Simulation summary

## orthorhombic CoSb3 (#58)
r2SCAN results
volume: 23 Å3/atom
experimental value: CoSb3 (Im-3): volume = 23.05 Å³/atom (diffraction)

## PbSc16Si15O56 (R-3m)
r2SCAN results
volume: 9 Å3/atom

## orthorhombic MgRaF4 (#63)
r2SCAN+rVV10 results
volume: 15 Å3/atom

## tetragonal TiThLaCsO6 (#129)
r2SCAN results
volume: 16 Å3/atom

## monoclinic Zr3AlGeSiSe3 (#6)
r2SCAN results
volume: 19 Å3/atom

## monoclinic PdMo2 (#12)
r2SCAN results
volume: 15 Å3/atom

## hexagonal ZnBaSi (#194)
r2SCAN results
volume: 27 Å3/atom
experimental value: volume = 26.90 Å³/atom (diffraction)

## tetragonal Al2BeGeN4 (#121)
r2SCAN results
volume: 10 Å3/atom

## TlIn18Sb5S36 (Pm)
HSEsol results
volume: 24 Å3/atom

## rhombohedral Ga3ZnIrRu3 (#166)
r2SCAN results
volume: 14 Å3/atom

## Hg2TaF6 (P-31c)
r2SCAN+rVV10 results
volume: 16 Å3/atom

## tetragonal AlHf (#123)
r2SCAN results
volume: 19 Å3/atom

## trigonal PtRa2 (#164)
r2SCAN+rVV10 results
volume: 48 Å3/atom

## Mg2SnSe4 (Cmmm)
r2SCAN+rVV10 results
volume: 23 Å3/atom

## trigonal YLi2ON (#156)
r2SCAN results
volume: 11 Å3/atom

## Sc5Zr2Ta3Os10 (R3m)
r2SCAN results
volume: 16 Å3/atom

## tetragonal GaZn2Pt (#123)
r2SCAN+rVV10 results
volume: 14 Å3/atom

## orthorhombic AlMn5B6 (#47)
r2SCAN results
volume: 9 Å3/atom

## rhombohedral Sc2GeTe (#166)
r2SCAN results
volume: 23 Å3/atom

## rhombohedral Ti16EuGe15O48 (#146)
r2SCAN+U+rVV10 results
volume: 14 Å3/atom

## h-BN-type ZnO
LDA results
volume: 11 Å3/atom
experimental value: ZnO (P63mc): volume = 11.90 Å³/atom (293 K, diffraction)

## monoclinic Zn3Cs4As2S2 (#12)
HSE06+D3 results
volume: 29 Å3/atom

## hexagonal WTaC2 (#194)
r2SCAN results
volume: 11 Å3/atom

## triclinic Gd9La7Si8O40 (#1)
r2SCAN results
volume: 14 Å3/atom